Calculations on Pt2CuAl (I-4m2) with DFT-PBE yield an atomic volume of 14.4 Å^3/atom.

With DFT (LDA), we obtain for PbNi3S4 (No. 47) a mass density of 5.983 g/cm3, a mean distance to the closest neighbouring atom of 2.224 Å, a unit-cell edge length a of 3.288 Å, a cell parameter along the b axis of 3.426 Å, a cell length c of 12.60 Å and an average distance from the Ni site to its 4 nearest neighbors of 2.151 Å.

Calculations on AlCu (No. 123) with DFT-PBEsol yield a DOS near E_F (about ±0.2 eV) of 0.309 states/eV per atom and a mean magnitude of the group velocity on the Fermi surface of 9.540 10⁵ m/s.

Calculations on WCo3PtFe3 (No. 115) with DFT (r2SCAN) yield a computed band gap of 0.00 eV.

With HSE06@PBE, we obtain for SnSiO4 (No. 9) (+5.4% [010]/[001] shear strain) a computed lowest direct bandgap of 4.891 eV.

With DFT-PBEsol, we obtain for SnSi5 (No. 156) a heat of formation of 0.10 eV/atom.

With SevenNet-l3i5 (machine-learned potential), we obtain for SrAuBi (No. 194) (+1% biaxial (10-10) strain at constant perpendicular cell length) (remark: without LO-TO splitting) a highest-frequency Γ mode without LO–TO splitting of 87 1/cm.

In the lab, BaS (Fm-3m) shows a volume of 32.58 Å³/atom (diffraction). Calculations on B1 BaS with WC yield an atomic volume of 32.0 Å^3/atom.

Calculations on Eu3Tl4Si6 (P-3m1) with PBE+U yield a heat of formation of 0.01 eV/atom.

With PET-OMat-S (machine-learned potential), we obtain for SrFeNO2 (No. 123) an atomic volume of 12.3 Å^3/atom.

With DFT-PBE, we obtain for HfC (No. 225) (at the lattice parameters of HfN) a mean distance to the closest neighbouring atom of 2.274 Å and an average distance from the C site to its 6 nearest neighbors of 2.274 Å.

With r²SCAN+rVV10, we obtain for BaCaHf2O6 (I-42m) (remark: doubtful) a harmonic mean of the directional hole effective masses of 1.347 m_0.